monoclinic BaIr2Ge2 (P2_1/c, no. 14) by r²SCAN+rVV10 → atomic volume 21.7 A^3/atom
cubic Tl2Ta2O7 (Fd-3m, no. 227) by r²SCAN → atomic volume 13.6 A^3/atom
Hf2Bi (C2/m) by r²SCAN+rVV10 → atomic volume 24.7 A^3/atom
LuAlS3 (Pnma) by r²SCAN → atomic volume 24.8 A^3/atom
rhombohedral CaYPd2 (R3, no. 146) by r²SCAN → atomic volume 23.4 A^3/atom
cubic Hf2TiRe (Fm-3m, no. 225) by r²SCAN+rVV10 → atomic volume 18.3 A^3/atom
V3W2Si3 (P63/mcm) by r²SCAN → atomic volume 14.4 A^3/atom
hexagonal CsCaAs (P6_3/mmc, no. 194) by r²SCAN+rVV10 → atomic volume 39.4 A^3/atom
tetragonal La2Cu2Pb (P4/mbm, no. 127) by r²SCAN → atomic volume 24.7 A^3/atom
trigonal PdRhTe2 (P-3m1, no. 164) by r²SCAN → atomic volume 21.0 A^3/atom
monoclinic Ir4In3GaB2 (Cm, no. 8) by r²SCAN → atomic volume 15.5 A^3/atom
Y2HgSe4 (P-3m1) by r²SCAN+rVV10 → atomic volume 29.2 A^3/atom
tetragonal RbLiWO4 (I-4, no. 82) by r²SCAN → atomic volume 18.6 A^3/atom
monoclinic Ti2W2C3 (C2/m, no. 12) by r²SCAN → atomic volume 11.2 A^3/atom
alpha-NaMnO2 (C2/m) by r²SCAN+U → atomic volume 10.8 A^3/atom; vs lab value: volume = 10.70 Å³/atom (diffraction)
tetragonal Ba3Mo4Ir2P6 (I4/mmm, no. 139) by PBE → atomic volume 20.8 A^3/atom
monoclinic NaInTe2O8 (P2/c, no. 13) by r²SCAN → atomic volume 12.5 A^3/atom
monoclinic U2Co6Al19 (C2/m, no. 12) by r²SCAN → atomic volume 15.2 A^3/atom; vs lab value: volume = 15.50 Å³/atom (diffraction)
K2Li3YO4 (P-1) by r²SCAN+rVV10 → atomic volume 13.1 A^3/atom
SmMg2Si2 (P4/mmm) by r²SCAN → atomic volume 20.6 A^3/atom
monoclinic Li3TcO5 (Pc, no. 7) by r²SCAN+rVV10 → atomic volume 10.2 A^3/atom
tetragonal NiZrTe (I4/mmm, no. 139) by r²SCAN+rVV10 → atomic volume 21.6 A^3/atom
tetragonal Pt5InP (P4/mmm, no. 123) by r²SCAN → atomic volume 15.8 A^3/atom
trigonal CsLaSeS (P3m1, no. 156) by r²SCAN+rVV10 → atomic volume 34.2 A^3/atom